Computed values

Ni$_{2}$Ga [P6$_{3}$/mmc] | DFT (r2SCAN) | enthalpy of formation: -0.3 eV atom⁻¹
Mg7ZnSc16O32 [P-43m], (100) surface | DFT (r2SCAN) (remark: may be polar) | surface formation energy: 1.9 J m-2
La$_{7}$Cu$_{16}$CoO$_{32}$ [P1], (100) surface | DFT (r2SCAN) | surface formation energy: 1.1 J m-2
Cu$_{3}$SbTe$_{4}$ [I$\bar{4}$2m], (101) surface | r2SCAN+rVV10 | surface formation energy: 0.5 J m-2
GaAl$_{3}$N$_{4}$ [Cm] | DFT (r2SCAN) | mass density: 4.03 g/cm^3 | energy above the convex hull of competing phases: 5 meV per atom | atomisation energy per atom: 5.48 eV atom⁻¹
Hg$_{6}$Cd [P4/mmm] | r2SCAN+rVV10 | enthalpy of formation: 0.0 eV atom⁻¹
Ti$_{15}$TaS$_{32}$ [R$\bar{3}$m] | DFT (r2SCAN) | volume: 20 Å3/atom
ZrWO$_{4}$ [P$\bar{1}$] | r2SCAN+rVV10 | magnetic moment per atom: 0.0 Bohr magnetons per atom
LaCu$_{2}$Cd$_{9}$ [I4$_{1}$/amd] | DFT (r2SCAN) | enthalpy of formation: -0.2 eV atom⁻¹
perovskite-type LuRh$_{3}$B | DFT-PBEsol | compression modulus: 211 GPa
bixbyite In2O3 [Ia-3], interstitial Co | r2SCAN, against HSE06's band edges | energy separation between the deepest defect level and the nearest band edge: 1.02 eV
AcTe [Fm$\bar{3}$m], (100) surface | r2SCAN+rVV10 | work function φ: 2.6 eV
TiMo$_{3}$As$_{4}$ [Pm], (10$\bar{1}$) surface | RPBE | E$_{ad}$ of H using RPBE: -0.63 eV | *OH adsorption energy ΔE from RPBE: -1.44 eV | energy of adsorption of H minus that of OH using the Hammer–Hansen–Nørskov revised PBE (RPBE) functional: 0.82 eV
La$_{6}$Pb$_{3}$N$_{2}$ [I4/mmm] | DFT (r2SCAN) | mass density: 7.36 g/cm^3 | energy above the convex hull of competing phases: 21 meV per atom | atomisation energy per atom: 4.89 eV atom⁻¹ | density of states at the Fermi level: 0.16 per eV per atom
Nb3Ir [Pm-3n], (211) surface | DFT (r2SCAN) | surface formation energy: 2.8 J m-2
CaAs$_{2}$O$_{6}$ [P$\bar{3}$1m], F$_\text{O}$ | the study of a defect in HSE06 (with r2SCAN's lattice and size correction) | defect acceptor ionization energy E$_{A}$ − E$_{V}$ calculated with HSE06: 4.42 eV | deepest defect level from the nearest band edge (HSE06): 1.36 eV | dopant donor level below the CBM (HSE06): 1.36 eV
Sc$_{2}$Rh$_{3}$Ga [R$\bar{3}$m] | DFT (r2SCAN) | current spin polarisation (positive for majority spin): 0.00 % | minimum plasma energy ħω_p over all directions: 3.07 eV | ħω_p (largest principal component): 5.37 eV | resistivity–MFP product: 15.0 10⁻¹⁶ Ω m² | (ρλ)_min (best transport axis): 9.2 10⁻¹⁶ Ω m² | resistivity–mean free path product along the least favorable axis: 22.0 10⁻¹⁶ Ω m²
ReB3 [P-6m2] | DFT (r2SCAN) | mass density: 10.81 g/cm^3 | energy above the convex hull of competing phases: 28 meV per atom | atomisation energy per atom: 6.79 eV atom⁻¹ | density of states at the Fermi level: 0.15 per eV per atom
OsZn$_{15}$Sn$_{16}$As$_{24}$N$_{8}$ [P1], (01$\bar{1}$) surface | DFT (r2SCAN) | surface formation energy: 0.7 J m-2
delta-niobium nitride, (100) surface | r2SCAN+rVV10 | work function φ: 3.1 eV [lab value: NbN (Fm-3m): work function = 4.72 eV (MOCVD film, few at.% C and O)]
CdZnSi$_{2}$As$_{4}$ [I$\bar{4}$], Al$_\text{Si}$ | the study of a defect (r2SCAN, against HSE06's band edges) | energy of formation of the defect with the Fermi energy at the gap centre, in the growth limit that favours it: -0.10 eV | defect formation energy at mid-gap on the lowest-energy site under the most favorable growth conditions: -0.10 eV
Cu$_{2}$ZrSe$_{3}$ [C2/m] | hybrid DFT (HSE06) | calculated direct gap E$_{g}$^dir: 1.27 eV
kesterite copper zinc germanium selenide | HSE06+D3 | calculated direct gap E$_{g}$^dir: 1.30 eV | calculated SOC-corrected band gap: 1.23 eV | mass density: 5.71 g/cm^3 | energy above the convex hull of competing phases: -13 meV per atom [lab value: band gap = 1.38 eV (powder, diffuse reflectance); Cu2ZnGeSe4 (tetragonal stannite, I-42m): density = 5.5 g/cm³ (observed)]
Hf$_{4}$CN$_{3}$ [R$\bar{3}$m], (01$\bar{1}$8) surface | the study of adsorption in HSE06+D4 (starting from r2SCAN's structures) | HSE06+D4 adsorption energy of oxygen: -1.24 eV
NaTbSi$_{2}$O$_{6}$ [P$\bar{1}$] | r2SCAN+rVV10 | volume: 14 Å3/atom
Na$_{3}$Ca$_{2}$SbS$_{6}$ [C2/m] | DFT (r2SCAN) | calculated bandgap energy: 1.3 eV
Ag$_{2}$HgSnS$_{4}$ [I$\bar{4}$2m] | HSE06+D3 | volume: 24 Å3/atom
Ti$_{3}$ON [Imm2], (010) surface | DFT (r2SCAN) | work function φ: 3.2 eV
MgNiO$_{2}$ [P4/mmm] | hybrid DFT (HSE06) | largest local moment: 1.67 μ_B | saturation magnetization: 0.00 T | energy gain of the FM state over the most stable alternative spin configuration: -126 meV per magnetic atom
Ta7Ru6B8 [P6/m], (11-20) surface | r2SCAN+rVV10 | surface formation energy: 3.6 J m-2
Mg$_{2}$HgCdSe$_{4}$ [I$\bar{4}$2m], (101) surface | DFT (r2SCAN) | surface formation energy: 0.5 J m-2
HgGaSbTe [P222$_{1}$] | r2SCAN+rVV10 | enthalpy of formation: -0.1 eV atom⁻¹